Calculated properties

With PET-OMAD-S (machine-learned potential), we obtain for Ba2ZrTiO6 [Fm-3m] (+1% uniaxial strain along [001]) an energy relative to the unstrained cell of 1.014 meV/atom and a uniaxial stress, positive in tension of 2.404 GPa. Experiment gives Cs3Bi2Br9 (P-3m1) a band gap of 2.54 eV (undoped). Calculations on vacancy-ordered layered perovskite cesium bismuth bromide (uniaxial strain ε = +3% along [1-100]) with HSE06@PBE yield a calculated smallest direct gap of 3.112 eV. With DFT-PBEsol, we obtain for InAuO [Cmme] (at 15 GPa) a volume of 16 Å³/atom. In the lab, InP (F-43m) shows a volume of 25.03 Å³/atom (diffraction). Calculations on indium(III) phosphide with GFN1-xTB (tight binding) yield a volume of 27 Å³/atom. Calculations on RbCuScN2 [No. 115] with PET-OMat-S (machine-learned potential) yield a shear modulus (Hill average) of 12.60 GPa, a Young's modulus (Hill average) of 34.99 GPa, an elastic constant C11 of 101.8 GPa, an elastic constant C12 of 72.60 GPa, an elastic constant C13 of 18.76 GPa and an elastic constant C33 of 74.92 GPa. With MACE-MPA-0 (machine-learned potential), we obtain for CoRu2Si6 [No. 71] a bulk modulus of 176 GPa. When CuRhO2 (R-3m) is measured, the optical gap is 1.9 eV (roughly, at an unstated temperature, by diffuse reflectance, on a powder). Calculations on delafossite CuRhO2 [No. 166] (uniaxial strain ε = +1.6% along [1-100]) with optB88-vdW yield a calculated band gap of 0.7 eV. Calculations on K2FeCoSe4 [C2] (+1.2% biaxial strain in the (001) plane) with DFT-PBE yield a lattice constant a of 7.380 Å, a lattice constant b of 11.91 Å, a lattice constant c of 5.523 Å, a density of 3.773 g/cm³, a mean distance to the nearest neighbour of 2.603 Å and a shortest distance from Se to its first shell of neighbours of 2.324 Å. Calculations on GaVCGe [No. 156] (at p = 1.5 GPa) with DFT-PBEsol yield a volume of 15 Å³/atom. With PET-OMAD-S (machine-learned potential), we obtain for TaVN2 [No. 187] (-1% equibiaxial strain in (0001)) an energy relative to the unstrained cell of 4.195 meV/atom and a mean in-plane stress, positive in tension of -7.062 GPa. With DFT-PBEsol, we obtain for a 2D sheet of germanium monotelluride (ε_biax = -1.5% in plane) an electron affinity of 3.5 eV. With PET-OMat-S (machine-learned potential), we obtain for lithium indium tungstate [No. 15] ([100], [010] shear strain component = +1.5%) an energy relative to the unstrained cell of 0.338 meV/atom and a shear stress of 0.583 GPa. With DFT-r2SCAN, we obtain for Ca2ZrTiO6 [No. 87] a lowest optical phonon at the zone centre (negative if imaginary) of -143.8 cm⁻¹. Measurements on BaZrO3 (Pm-3m) find a volume of 14.73 Å³/atom (diffraction). With MACE-MPA-0 (machine-learned potential), we obtain for BZO [No. 140] a volume of 15 Å³/atom. With DFT-PBEsol, we obtain for CrPbO4 [No. 65] (-0.5% equibiaxial strain in (001)) a density of states within about 0.2 eV of the Fermi level of 0.433 states/eV per atom, a spin polarisation near the Fermi level of 97.01 %, a largest spin moment on one atom of 1.987 μB, an energy relative to the unstrained cell of 0.657 meV/atom and a mean in-plane stress, positive in tension of -1.270 GPa. With r2SCAN+rVV10, we obtain for HfCSi4N8 [No. 6] a hole mass (harmonic mean over directions) of 1.231 m_e.